* (001)-oriented Zn₂Mg surface (space group #15), 4.8 Å thick: r2SCAN meta-GGA surface energy γ 0.59 J/m²
* (112̄0)-oriented MgCa₄Te₅ surface (space group #166), 8.8 Å thick: r2SCAN meta-GGA surface energy γ 0.61 J/m²
* AmRbCO₅ (space group #194): r2SCAN meta-GGA (remark: doubtful) DOS near E_F (about ±0.4 eV) 0.372 states/eV per atom, spin polarisation near the Fermi level 100 %
* Mn₅B₂Ge (space group #140): r2SCAN meta-GGA volume per atom 10.7 Å^3/atom
* PtIrBaS₂O₄ (space group #5): r2SCAN meta-GGA average distance d_avg from O to the 2 nearest atoms 2.014 Å, average distance d_avg from S to the 2 nearest atoms 2.313 Å
* WNb₂Si₆ (space group #21): HSE06 hybrid DFT formation enthalpy -0.52 eV/atom
* NiPt₅As (space group #47), P on the As site, on 1 of 4 sublattice sites: HSE06 hybrid DFT (remark: doubtful: the run may have ended in a false, metastable or unconverged electronic or spin state) DOS near E_F (about ±0.4 eV) 0.327 states/eV per atom, highest spin magnetic moment among all atomic sites 1.630 μB
* SnPdSe₂, thin (112̄0)-oriented layer, approximately 8 Å thick, indexed in the ordered unit cell, with Fe on the outermost Sn sites: HSE06 hybrid DFT E_vac − E_F 5.47 eV
* Ga3AlPAs3 (space group P3m1), (11-20) surface, 5.9 Å film: r2SCAN+D4 conduction band minimum below the vacuum level 4.47 eV
* epsilon-Fe₂N (space group #162): r2SCAN meta-GGA unit-cell parameter a 4.951 Å, unit-cell edge length c 4.432 Å [observed: a = 4.787, c = 4.42 Å (diffraction)]
* GaInK₂S₄ (space group #7): WC (remark: doubtful: it includes the strain energy of another functional's geometry) formation enthalpy -1.04 eV/atom
* (112̄0)-oriented SrLi₂Na₂P₂ surface (space group #166), 4.4 Å thick: r2SCAN+D3(BJ)-ATM conduction band minimum below the vacuum level 2.08 eV